{"compound": "NiO", "space_group": "Fm-3m", "system": "+0.8% biaxial strain in the (001) plane", "observed": "unstrained NiO (Fm-3m): band gap 3.55 eV (dip-coated, fired at 400 C)", "method": "WC", "remark": "not the ground state", "theoretical bandgap [eV]": 0.00}
{"compound": "Pb₂Zn₂SSe₃", "space_group": "#156", "method": "M05-2X", "theoretical bandgap [eV]": 3.57}
{"compound": "CaBa₂Se₃", "space_group": "#164", "method": "HSE06", "theoretical bandgap [eV]": 2.77}
{"compound": "Rh₂TaMg", "space_group": "#225", "method": "HSEsol", "theoretical bandgap [eV]": 0.00}
{"compound": "hexagonal zinc telluride", "space_group": "#186", "system": "-3% (112̄0) biaxial strain", "observed": "ZnTe (P63mc): band gap 2.3 eV (nanostructure, micro-photoluminescence of single nanowires at room temperature)", "method": "HSE06", "theoretical bandgap [eV]": 2.12}
{"compound": "In₂CdCu₂Se₅", "space_group": "#8", "system": "(001) in-plane biaxial strain of +1.6%, no out-of-plane cell relaxation", "method": "HSE06", "theoretical bandgap [eV]": 0.57}
{"compound": "dichlorodifluoromethane", "space_group": "#43", "system": "at a pressure of 1 GPa", "method": "HSE06+D3", "theoretical bandgap [eV]": 7.56}
{"compound": "Cd₆S₂Se₃Te", "space_group": "#8", "system": "+0.8% (001) biaxial strain", "method": "GW (G₀W₀@r²SCAN)", "theoretical bandgap [eV]": 1.31}
{"compound": "InZn₂Sb₂", "space_group": "#139", "system": "-2.4% (110) biaxial strain", "method": "r2SCAN", "theoretical bandgap [eV]": 0.00}
{"compound": "ZrMnRh2", "space_group": "P4/mmm", "method": "PBEsol+SOC", "theoretical bandgap [eV]": 0.00}
{"compound": "In₂Al₄P₃Bi₃", "space_group": "#156", "system": "in the unit cell of In₂Al₄P₃Sb₃", "method": "HSE06", "theoretical bandgap [eV]": 0.00}
{"compound": "IrSc₂", "space_group": "#140", "method": "PBEsol", "theoretical bandgap [eV]": 0.00}
{"compound": "RhC₆N₆H₃", "space_group": "#162", "system": "+1.2% (0001) biaxial strain", "method": "PBEsol", "theoretical bandgap [eV]": 5.43}
{"compound": "Ba₆SiGeO₂", "space_group": "#121", "system": "ε_[110] = -1.5%, uniaxial", "method": "HSE06", "theoretical bandgap [eV]": 0.31}
{"compound": "HfCo6Ge6", "space_group": "P6/mmm", "method": "r2SCAN", "theoretical bandgap [eV]": 0.00}
{"compound": "C₂H₆Cu", "space_group": "#14", "method": "optB86b-vdW", "theoretical bandgap [eV]": 0.00}
{"compound": "MoW2Al6", "space_group": "C222", "method": "LDA", "theoretical bandgap [eV]": 0.00}
{"compound": "Zr6RuRh", "space_group": "I4/mmm", "system": "-1.2% biaxial strain in the (001) plane", "method": "HSE06", "theoretical bandgap [eV]": 0.00}
{"compound": "TaLaSn₂O₆", "space_group": "#148", "method": "DD-r²SCANH", "theoretical bandgap [eV]": 4.07}
{"compound": "Ce2AgAuSn2", "space_group": "P3m1", "method": "r2SCAN", "theoretical bandgap [eV]": 0.00}
{"compound": "Zn₂Ni₄TiGe", "space_group": "#123", "method": "HSE06", "theoretical bandgap [eV]": 0.00}
{"compound": "Ge₂Sb₂Se₅", "space_group": "#164", "system": "ε_[11̄00] = +0.5%, uniaxial", "method": "optB88-vdW", "theoretical bandgap [eV]": 0.00}
{"compound": "PbMg₂Cl₆", "space_group": "#162", "method": "r2SCAN", "theoretical bandgap [eV]": 4.71}
{"compound": "In4Ga3AlAs8", "space_group": "P-4m2", "system": "+3% uniaxial strain along [110]", "method": "r2SCAN", "theoretical bandgap [eV]": 0.34}